Computed values

compound  space group  case  method  remark  result  measured
tetragonal ordered Hf0.2Zr0.8N  I4/mmm  -1.2% isotropic strain within the (001) plane  EV93  -  density of states within about 0.2 eV of the Fermi energy 0.319 states/eV per atom  -
NaLi2AcP2  P-3m1  -  MACE-MPA-0 (machine-learned potential)  -  elastic modulus C44 40.00 GPa; isotropic Poisson ratio (VRH) 0.209; longitudinal sound speed in the polycrystalline material 4.788 km s⁻¹; S-wave velocity of the polycrystalline material 2.905 km s⁻¹; elastic Debye temperature θ_D 349.0 K  -
orthorhombic Mg1 Mn1 O3  Cmcm  -  PBEsol+U  not the ground state  net magnetic moment μ 0.60 μB per atom  -
hexagonal Ag1 Al2 Cu1 O4  P-6m2  -  HSE12s  -  calculated minimum direct band gap 3.687 eV  -
ScGe2SbTe5  P3m1  +1% biaxial strain in the (0001) plane  r²SCAN+rVV10  -  volume 29.4 A^3/atom  -
orthorhombic C1 Fe1 Y2  Immm  opposite spins on successive (110) layers  r2SCAN meta-GGA  -  net magnetic moment μ 0.00 μB per atom  -
rhombohedral Li3 Nb1 S3 Se1  R3m  -  DFT (PBEsol)  -  effective mass of electrons 1.76 mₑ  -
tetragonal Ba2 Ge2 Ni1 O7  P-42_1m  -  HSE06 hybrid DFT  -  net magnetic moment μ 0.17 μB per atom  -
Ag  Fm-3m  -0.75% biaxial strain in the (110) plane  HSE06 hybrid DFT  -  calculated electronic band gap 0.00 eV  unstrained Ag (Fm-3m): band gap = 0 eV (a metal, no gap)
monoclinic Ge1 Hg1 Li2 S3 Se1  Cc  -  SevenNet-0 (machine-learned potential)  -  S-wave velocity of the polycrystalline material 1.720 km s⁻¹; elastic Debye temperature θ_D 200.8 K  -
monoclinic Hf1 Pd2 Se6  C2/m  -  r²SCAN+rVV10  -  lattice parameter a 12.22 angstrom; cell parameter along the b axis 3.709 angstrom; lattice constant c 10.34 angstrom; crystallographic density D_x 6.883 g/cm3; average nearest-neighbor distance ⟨d_NN⟩ 2.529 angstrom; angle between the a and c axes of the conventional cell 117.0 degrees  -
tetragonal Co3 Fe1 Mn4  P4/mmm  -  PET-OMat-S (machine-learned potential)  -  ΔH_f -0.02 eV/atom  -
orthorhombic Hf1 Ir3 Ta2 Zn6  Cmm2  -  DFT (PBEsol)  -  elastic Debye temperature θ_D 274.8 K  -
rhombohedral S3 Sb4  R-3m  -1% isotropic strain within the (0001) plane  r²SCAN+D3(BJ)  -  lattice parameter a 3.976 angstrom; lattice constant c 80.21 angstrom; crystallographic density D_x 5.293 g/cm3; average nearest-neighbor distance ⟨d_NN⟩ 2.749 angstrom; shortest S nearest-neighbour distance 2.668 angstrom; longest center-to-vertex distance in the S coordination polyhedron 2.903 angstrom  -
monoclinic Ag5 Cr1  C2/m  -  DFT-LDA  -  net magnetic moment μ 0.00 μB per atom  -
trigonal In1 Mo1 O4  P-3m1  -  HSE06 hybrid DFT  -  calculated electronic band gap 4.66 eV  -
Cu2SiSe3  Cc  -  HSE06 hybrid DFT  doubtful: it includes the strain energy of another functional's geometry  ΔH_f -0.42 eV/atom  -
monoclinic Fe1 Se4 W1  P2/c  -  PET-OMat-S (machine-learned potential)  -  B_0 92 GPa  -
orthorhombic Au4 Li3  Immm  -  SevenNet-l3i5 (machine-learned potential)  -  B_0 63 GPa  -
Ir3Fe3Cu2  Cmmm  -  HSE06 hybrid DFT  -  density of states within about 0.2 eV of the Fermi energy 0.353 states/eV per atom; spin polarization P close to the Fermi level -24.45 %; largest single-site spin moment (m_max) 3.561 μ_B  -
orthorhombic ordered Ta0.5Nb0.5RuCu2  Pmm2  -  DFT (PBEsol)  -  density of states within about 0.2 eV of the Fermi energy 0.669 states/eV per atom  -
tetragonal Br2 I4 Nb1 Rb2  I4/mmm  -  DFT (PBEsol)  without LO-TO splitting  highest optical phonon frequency at Γ 242 cm⁻¹  -
rhombohedral Al3 Cu1 Pt3  R3m  -  SevenNet-0 (machine-learned potential)  -  volume 15.3 A^3/atom  -
tetragonal O5 Sc2 Sr2  P4/mmm  -  v2-sregTM  -  median optical excitation energy 7.694 eV  -